Task: estimate the AM05 result for a chlorine-for-selenium substitution in rhombohedral Zn₇S₄Se₃ (No. 146) (1 out of 6) (remark: doubtful: it includes the strain energy of another functional's geometry).
Answer: substitutional energy 1.5 eV

Q: What does HSE12s give for a two-dimensional crystal of trigonal Sn₂HfSe₆ (No. 162) (number of layers: 3)?
A: The theoretical E_g is 1.1 eV.

Task: estimate the v2-sregTM result for the (101̄0) face of hexagonal Pd₆Ca₂Sb₃ (No. 189) (slab thickness = 19.7 Å).
Answer: vacuum work function 3.9 eV

Task: estimate the DFT-PBEsol result for Ag2Au6Sn (Immm).
Answer: average volume per atom 18 Å^3/atom

Q: What does DFT-r2SCAN give for the (110) face of tetragonal VYbO₄ (No. 141) (slab thickness = 4.9 Å) (remark: doubtful: it includes the strain energy of another functional's geometry)?
A: The specific surface energy is 0.9 J m⁻².

Q: What does DFT (LDA) give for a neutral Zn-on-Cd antisite (site 1 of 6) in Cd6ZnS2Se5 (R3m) (42-atom cell)?
A: The theoretical largest energy gap near the Fermi level is 0.532 eV and the theoretical gap between the highest occupied and lowest unoccupied levels is 0.532 eV.

Task: estimate the v2-sregTM result for the (101̄0) face of hexagonal NiMg₂Si (No. 194) (slab thickness = 7.1 Å).
Answer: DOS within ~0.4 eV of E_F 0.447 states/eV per atom

Task: estimate the DFT-r2SCAN result for monoclinic Ta₇GeCo₄ (No. 8) (mid pair) (remark: doubtful: the average over energy may be far from the value at the Fermi level itself, and can even change the other way).
Answer: DOS within ~0.4 eV of E_F 0.841 states/eV per atom

Task: estimate the r²SCAN+SOC result for the (110) face of monoclinic Cu₂Au₄Ba₃ (No. 12) (slab thickness = 8.5 Å).
Answer: DOS within ~0.2 eV of E_F 0.387 states/eV per atom

Task: estimate the WC result for monoclinic PtPdNa₂K₂As₄ (No. 12).
Answer: conduction-band effective mass 0.28 m_0

Q: What does DFT-r2SCAN give for an indium-for-palladium substitution (site 2 of 3) in tetragonal Al₃Pd₄La₂Si (No. 115) (1 out of 16)?
A: The DOS within ~0.4 eV of E_F is 0.571 states/eV per atom.

Q: What does DFT-PBEsol give for the (110) surface of Al2PSb (Pmc21) (10.6 Å film)?
A: The electron affinity (EA) is 4.0 eV.

Task: estimate the MN15 result for an antimony-for-tellurium substitution in trigonal MoWSe₃Te (No. 164) (1 out of 8) (remark: doubtful: the run may have ended in a false, metastable or unconverged electronic or spin state).
Answer: theoretical largest energy gap near the Fermi level 0.765 eV, theoretical gap between the highest occupied and lowest unoccupied levels 0.000 eV, total magnetization of the cell 0.500 μB and max. atomic spin moment m_s 0.107 μB

Q: What does vdW-DF2 give for a two-dimensional crystal of monoclinic VNbS₅ (No. 11) (number of layers: 2)?
A: The DOS within ~0.2 eV of E_F is 0.393 states/eV per atom.

Q: What does DFT-r2SCAN give for YWO4 (Cmmm)?
A: The DOS within ~0.2 eV of E_F is 0.404 states/eV per atom.

Task: estimate the DFT-r2SCAN result for WB2 (C2/m).
Answer: average volume per atom 9 Å^3/atom
When WB2 (P6/mmm) is measured, the volume is 8.03 Å³/atom (diffraction).

Q: What does DFT-r2SCAN give for a beryllium-for-cobalt substitution in tetragonal Co₂B (No. 140) (1 out of 16)?
A: The lattice parameter a is 4.927 angstrom, the c lattice constant is 4.186 angstrom, the average distance from the impurity site to the 15 nearest atoms is 2.428 angstrom and the change in average atomic volume is -1.510 %.

Q: What does DFT-PBEsol give for the (10-10) surface of Pb2Sn4S3Se3 (P-3m1) (10.8 Å film)?
A: The electron affinity (EA) is 4.3 eV.

Q: What does DFT-r2SCAN give for an indium-for-germanium substitution in tetragonal TiNa₂GeO₅ (No. 129) (1 out of 4)?
A: The lattice parameter a is 6.741 angstrom, the c lattice constant is 5.197 angstrom, the average distance from the impurity site to the 4 nearest atoms is 2.025 angstrom and the change in average atomic volume is 4.138 %.

Q: What does DFT-r2SCAN give for TaTi3Ru2Rh2Co4Al4 (Fmm2)?
A: The DOS within ~0.4 eV of E_F is 0.657 states/eV per atom.

Q: What does DFT-PBEsol give for tetragonal Al₅PSb₄ (No. 82)?
A: The average volume per atom is 27 Å^3/atom.

Task: estimate the DFT-r2SCAN result for orthorhombic RuB (No. 71).
Answer: lattice parameter a 2.917 angstrom, b lattice parameter 4.933 angstrom and c lattice constant 5.702 angstrom

Q: What does DFT-PBEsol give for orthorhombic PbCuK₂N₆O₁₂ (No. 69)?
A: The spin polarization around the Fermi energy is -41.49 % and the max. atomic spin moment m_s is 0.446 μB.

Q: What does DFT-r2SCAN give for the (10-10) surface of ScV2B6 (P6/mmm) (9.1 Å film)?
A: The DOS within ~0.2 eV of E_F is 0.328 states/eV per atom.

Task: estimate the DFT-PBEsol result for the (110) face of tetragonal Ru₂WSi (No. 123) (slab thickness = 8.1 Å).
Answer: vacuum work function 4.8 eV

Task: estimate the PET-OMAD-S (machine-learned potential) result for ScZrN2 (R-3m) (remark: without LO-TO splitting).
Answer: highest-frequency Γ mode without LO–TO splitting 595 cm^-1

Task: estimate the OFR2 result for monoclinic Rh₂SrAs₂ (No. 14).
Answer: DOS within ~0.4 eV of E_F 0.428 states/eV per atom

Q: What does DFT-r2SCAN give for tetragonal EuHCl (No. 129)?
A: The average volume per atom is 19 Å^3/atom.

Task: estimate the DFT-r2SCAN result for a titanium-for-tantalum substitution in CrB-type TaB (1 out of 14).
Answer: DOS within ~0.4 eV of E_F 0.185 states/eV per atom

Q: What does DFT-PBEsol give for a neutral vacant nickel site in trigonal AlCuNiZr (No. 164) (32-atom host supercell, chemical potentials taken from the elemental phases)?
A: The formation enthalpy is 1.9 eV.

Task: estimate the DFT-HSE06 result for B substituting for P (site 1 of 3) in Ta5NbAs3P3 (P3m1) (1 in 9).
Answer: DOS within ~0.4 eV of E_F 0.243 states/eV per atom

Task: estimate the HSE06+D3(BJ) result for a neutral aluminum antisite on the indium site in monoclinic AlInS₃ (No. 12) (simulation box of 30 atoms).
Answer: theoretical largest energy gap near the Fermi level 2.451 eV and theoretical gap between the highest occupied and lowest unoccupied levels 2.451 eV